Calculated properties

Ag2BrI, sheet, two layers, turned 180°, I over a hollow
functional: HSE06@PBE
remark: doubtful
ionization potential: 6.78 eV

chalcopyrite CuTlSe2
functional: r2SCAN meta-GGA
mean atomic volume: 25.7 Å³/atom
measured: volume = 24.81 Å³/atom (diffraction)

rhombohedral Y5C [R-3m, No. 166]
functional: r2SCAN meta-GGA
density of states within about 0.4 eV of the Fermi energy: 1.150 states/eV per atom

tetragonal sodium niobate (NaNbO3) [P4mm, No. 99]
functional: HSE06 hybrid DFT
computed band gap E_g: 3.15 eV
measured: NaNbO3 (Pbcm): band gap = 3.4 eV (approximate typical value)